At the EAM (force field) level, Co4PtPd2Ni3 (P4mm) (at 20 GPa) shows an atomic volume of 11.2 Å³/atom. At the MACE-MPA-0 (machine-learned potential) level, moganite (SiO₂) (+0.8% biaxial strain in the (010) plane) shows an atomic volume of 14.0 Å³/atom. Measurements on unstrained SiO2 (C2/c) find a volume of 12.67 Å³/atom (298 K, diffraction). At the SevenNet-0 (machine-learned potential) level, HfAuF₆ (#148) shows an atomic volume of 17.0 Å³/atom. At the BEEF-vdW level, BaSeP₂O₈ (#12) (-4.5% biaxial strain in the (001) plane) shows an atomic volume of 13.6 Å³/atom. According to PBEsol, KInS₂ (#5) has an atomic volume of 34.0 Å³/atom. In experiments on KInS2 (C2/c), the volume is 27.91 Å³/atom (diffraction). At the vdW-DF-cx level, Pb3SnSe4 (C2/m) (at 1 GPa) shows an atomic volume of 28.5 Å³/atom. According to PBEsol, Cu₂Ga₃Sn (#65) has an atomic volume of 16.4 Å³/atom. According to SevenNet-l3i5 (machine-learned potential), AlGaO₃ (#15) has an atomic volume of 10.1 Å³/atom. According to r2SCAN, CoNi₃ (#187) (+1% biaxial strain in the (0001) plane) has an atomic volume of 10.7 Å³/atom. At the SevenNet-l3i5 (machine-learned potential) level, FeCu₃ (#139) shows an atomic volume of 12.1 Å³/atom. At the EAM (force field) level, PdAgCu₃ (#15) shows an atomic volume of 13.7 Å³/atom. At the rev-vdW-DF2 level, Al₆Te₂Se₃S (#156) shows an atomic volume of 26.5 Å³/atom. According to PBEsol, ZnCd4Se2Te3 (Cm) has an atomic volume of 30.3 Å³/atom. At the r2SCAN level, Ge4Si3 (R3m) shows an atomic volume of 21.6 Å³/atom. According to vdW-DF2, Ga₆AlN₃As₄ (#44) has an atomic volume of 19.3 Å³/atom. According to r2SCAN, HoCo₃Cu₂ (#191) has an atomic volume of 13.9 Å³/atom. According to PBEsol, Ni₄Co₂AuIn₃ (#6) (+1.5% biaxial strain in the (001) plane) has an atomic volume of 15.2 Å³/atom. At the PBEsol level, NiCuIn (#74) (at 4.5 GPa) shows an atomic volume of 13.5 Å³/atom. At the r2SCAN+D3(BJ) level, HfOCl₂ (#160) (at 0.5 GPa) shows an atomic volume of 18.0 Å³/atom. At the rev-vdW-DF2 level, HfMo3Se2Te6 (P3m1) shows an atomic volume of 25.3 Å³/atom. At the PBEsol level, Si₃W₂C₂N₃ (#160) (at 16 GPa) shows an atomic volume of 8.5 Å³/atom. According to SevenNet-0 (machine-learned potential), YRuPO (P4/nmm) has an atomic volume of 15.7 Å³/atom. At the PET-OMat-S+D3(BJ) (machine-learned potential) level, In₄GaN₅ (#82) (-1.2% biaxial strain in the (001) plane) shows an atomic volume of 14.7 Å³/atom. At the r2SCAN level, AgZn5 (P4/mmm) shows an atomic volume of 14.7 Å³/atom. According to EAM (force field), TaW₄ (#87) has an atomic volume of 16.2 Å³/atom. At the HSE06+D3 level, As₂S₂Se (#160) shows an atomic volume of 21.0 Å³/atom. At the LDA level, CsCl-type CsBr (#221) (-2.4% biaxial strain in the (110) plane) shows an atomic volume of 34.3 Å³/atom. At the HSE06 level, Sc₅Ag₄Al (#123) shows an atomic volume of 20.1 Å³/atom. According to PBEsol, Ni₂BC (#11) has an atomic volume of 7.9 Å³/atom. At the AM05 level, SrPd₄O₈ (#166) shows an atomic volume of 15.0 Å³/atom. According to optB86b-vdW, TiZrCN (#99) has an atomic volume of 11.3 Å³/atom. According to r2SCAN, Ni₉AuSn₂ (#123) has an atomic volume of 12.5 Å³/atom.